First-principles data

KLiTe in No. 129 | r²SCAN | highest zone-centre vibrational wavenumber excluding the longitudinal-optical (LO) shift 332 1/cm | position of the strongest Raman peak 112 1/cm | absolute Raman efficiency of the dominant line at wavenumbers greater than 50 cm⁻¹ 71.0 10⁻⁹ per cm and steradian | Raman efficiency summed over all non-longitudinal modes above 50 cm⁻¹ 137.4 10⁻⁹ per cm and steradian | contribution of the strongest Raman mode to the total peak area above 50 cm⁻¹ (without longitudinal optical modes) 52 %
BaTl2Sb in P4/mmm, wavelength: 532, thickness: 10 | PBEsol | lowest principal plasma energy 3.82 eV | reflectivity at 532 nm 64 % | LSPR quality factor −ε′/ε″ (λ = 532 nm) 0.66 | CIELAB lightness 85 | redness (a*) 0.00 | yellowness (b*) 1
rock-salt KBr in Fm-3m | optB86b-vdW | volume per atom 35.3 Å³/atom; vs measured: volume = 35.69 Å³/atom (diffraction)
CoHf$_2$Re$_3$ in No. 166 | r²SCAN | total magnetic moment per atom 0.33 μB per atom
GeMgN$_2$ in No. 26 | r2SCAN, averaged at 300 K | mean hole effective mass m$_h$* 1.53 m_e
BiMnNa in No. 129 | r²SCAN | hole effective mass in the heaviest direction 3.59 m_e | valence-band DOS effective mass 2.23 m_e | splitting between the top two valence bands at the VBM 0.00 eV | minimum energy spacing between the highest and second-highest valence bands near the band edge 0.00 eV
GeI$_3$Tl in No. 160 | optB86b-vdW | formation energy from the elements -0.38 eV atom⁻¹
Nb$_3$O$_7$TiW$_2$ in No. 47 | r²SCAN | density 8.94 g/cc | decomposition energy ΔE$_d$ (compound minus competing phases) 447 meV per atom | E$_{coh}$ per atom 6.58 eV atom⁻¹ | electronic DOS g(E$_F$) 0.43 per eV per atom